Simulation summary

Within HSE06, SrCu2F8 (C2/m) is found to have a calculated electronic band gap of 3.47 eV.
Within r²SCAN+rVV10, C14H13NOS (P21) is found to have a me* (DOS) of 11 m_0, a Nc at room temperature of 9.8e+20 per cm³, an energy offset of the second conduction band from the first of 0.00 eV, a hole effective mass of 9.4 m_0, a density of states effective mass of holes of 9.7 m_0 and an effective density of states for holes at room temperature of 7.6e+20 per cm³.
Within r2SCAN, V2Mo6Cr (No. 164) is found to have a minimum vanadium–molybdenum bond distance d_min of 2.64 Å, a closest Mo–Mo contact distance of 2.65 Å and a minimum molybdenum–chromium bond distance d_min of 2.66 Å.
NaZn2AlSe4 (No. 121) was studied in r²SCAN+rVV10, where its Se-site Vzz equals -19.9 ×10²¹ V/m² and its electric field gradient asymmetry η at the selenium nucleus equals 0.05.
BaY5Bi6 (No. 12) was studied in r²SCAN+rVV10, where its electronic density of states at the Fermi level N(EF) equals 0.23 per eV per atom.
Within r²SCAN + spin-orbit coupling, Cd(HF2)2 (Fddd) is found to have a valence-band spin-splitting energy of 0.00 meV, a valence-band spin-splitting coefficient α of 0.00 eV Å, a conduction-band spin splitting of 0.00 meV and a spin-splitting coefficient αCB of 0.00 eV Å.
Sc4GeSbSe2 (No. 10) was studied in r2SCAN, where its occupation n_3d per Sc atom equals 1.8, its occupied Sc 3d band center relative to the Fermi level equals -2.84 eV, its occupation n_4s per Ge atom equals 1.5, its occupied Ge 4s band center relative to the Fermi level equals -8.62 eV, its occupation n_4p per Ge atom equals 3.4 and its occupied Ge 4p band center relative to the Fermi level equals -2.14 eV.
NaTl2CeBr6 (P21/c) was studied in r²SCAN+U, where its volume equals 34.7 Å^3/atom.
TaRhSi (No. 62) was studied in r2SCAN, where its volume equals 14.5 Å^3/atom. As measured, it has a volume of 14.51 Å³/atom (diffraction).
HfZr2Ni4Bi2Sb2 (No. 121) was studied in HSE06, where its calculated electronic band gap equals 0.52 eV.
Within r²SCAN+U shifted to the HSE06 gap, weberite-type Ag2CoGaF7 is found to have a lowest photon energy with direct absorption coefficient α_dir ≥ 1 μm⁻¹ of 4.11 eV, a calculated absorption threshold measured from the band-gap energy of 1.21 eV, a lowest photon energy with direct absorption coefficient α_dir ≥ 10 μm⁻¹ of 6.47 eV, a direct absorption coefficient at 589 nm of 0.00 per μm and an ideal solar cell efficiency η (thickness L = 0.5 μm, direct absorption) of 0.5 %.
Within HSE06, CaPbLa2O6 (No. 146) is found to have a calculated minimum direct energy gap of 4.15 eV, a calculated Eg^SOC of 3.79 eV and a calculated minimum direct band gap with spin-orbit coupling of 4.13 eV.